Calculated properties

HISS run on Sc4Co2Cu (R-3m) finished: calculated bandgap = 0.00 eV
r2SCAN meta-GGA run on CaScAu4, (110)-oriented film, thickness ≈ 10 Å, Cu substituted for the outermost Au finished: calculated bandgap = 0.00 eV
PBEsol+DMFT run on Co4PtAl5 (P4/mmm, #123), (1 1 0)-oriented surface, 5.9-Å-thick slab finished: calculated bandgap = 0.00 eV
HISS run on BaH2TeO2F4 (Pmn21, #31), (1 0 0)-oriented surface, 16.4-Å-thick slab finished: calculated bandgap = 7.08 eV [experiment: bulk BaH2TeO2F4 (Pmn21): optical gap = 5.9 eV]
r2SCAN meta-GGA run on Y5AuSe4 (I4/m, #87) finished: calculated bandgap = 0.00 eV
PBEsol+U run on Rb2CuAuCl6 (I4/mmm, #139) finished: calculated bandgap = 0.98 eV
DFT (PBEsol) run on ZrNi5B2 (Immm, #71), (1 0 0)-oriented surface, 6.7-Å-thick slab finished: calculated bandgap = 0.00 eV
r2SCAN+SOC run on VRh2Ga (P4/mmm, #123), (1 1 0)-oriented surface, 7.9-Å-thick slab finished: calculated bandgap = 0.00 eV
HSE06 hybrid DFT run on Pt2CuZn (R-3m, #166), (11-20)-oriented surface, 5.5-Å-thick slab finished: calculated bandgap = 0.00 eV
HSE12s run on Cs2PtH4 (P42/mnm, #136), (1 0 0)-oriented surface, 6.1-Å-thick slab finished: calculated bandgap = 3.99 eV
HSE06 hybrid DFT run on MgCd2S3, (10-10)-oriented film, t_film ≈ 10 Å, surface ∥ parent {211}_cubic, outermost Cd → Mn finished: calculated bandgap = 2.05 eV
HSE06 hybrid DFT run on PtSeTe (C2/m, #12), (0 1 0)-oriented surface, 8.0-Å-thick slab finished: calculated bandgap = 0.00 eV
M06-2X run on ordered Mg0.75Zn0.25CN2 (C2, #5) finished: calculated bandgap = 7.18 eV
HSE06 hybrid DFT run on Zr3PdZn2 (P4/mmm, #123), (1 1 0)-oriented surface, 9.4-Å-thick slab finished: calculated bandgap = 0.00 eV
r2SCAN meta-GGA run on ScCoPt2 (P4/mmm, #123) finished: calculated bandgap = 0.00 eV
HSE06 hybrid DFT run on ScSeS (P21, #4), (1 0 0)-oriented surface, 11.0-Å-thick slab (remark: doubtful: the cell's symmetry or starting geometry may have kept it from a lower structure) finished: calculated bandgap = 0.00 eV
HSE06+D3(BJ) run on 1T-NbSe2 (P-3m1) finished: calculated bandgap = 0.00 eV [experiment: NbSe2 (P63/mmc): band gap = 0 eV (a metal, no gap)]
HSE06 hybrid DFT run on Nb10Mo (C2/m, #12), (0 0 1)-oriented surface, 18.5-Å-thick slab finished: calculated bandgap = 0.00 eV
vdW-DF run on Mg2Sc2Ag3 (R-3m) finished: calculated bandgap = 0.00 eV
HSE06 hybrid DFT run on BaReF6 (R-3m, #166) finished: calculated bandgap = 4.06 eV
r2SCAN meta-GGA run on Ta10CuPd (P-1, #2) finished: calculated bandgap = 0.00 eV
HISS run on Ni6In2C (Fm-3m), (111) surface, 13.0 Å film finished: calculated bandgap = 0.00 eV
DFT-LDA run on Zr3Ti3GaBiSb (P-6, #174) finished: calculated bandgap = 0.00 eV
HSE06 hybrid DFT run on NbSi (P213, #198) finished: calculated bandgap = 0.00 eV
HISS run on Mg3Hf2TiN6, (100)-oriented film, thickness: approx. 13 Å, indexing: ordered cell, substitution: Zn for outermost Mg finished: calculated bandgap = 2.34 eV
HSE06 hybrid DFT run on CoPt, (10-10)-oriented film, thickness ≈ 9 Å, Pd substituted for the outermost Pt finished: calculated bandgap = 0.00 eV
HSE06 hybrid DFT run on V11Pt (Immm, #71) finished: calculated bandgap = 0.00 eV
HISS run on Bi2Se2Te (R3m, #160) finished: calculated bandgap = 0.97 eV [experiment: Bi2Se2Te (alloy, R-3m): band gap = 0.25 eV (ARPES at 10-80 K)]
HSE06 hybrid DFT run on SrIrCoB2 (I-4m2, #119), (1 0 0)-oriented surface, 3.7-Å-thick slab finished: calculated bandgap = 0.00 eV
EV93 run on MoPtPdNi (P4mm) finished: calculated bandgap = 0.00 eV
HSE06 hybrid DFT run on MgCd2STe2 (P3m1, #156), (11-20)-oriented surface, 6.6-Å-thick slab finished: calculated bandgap = 2.62 eV
DFT (PBEsol) run on MgLa2P2 (P4/mbm), (100) surface, 11.5 Å film finished: calculated bandgap = 0.00 eV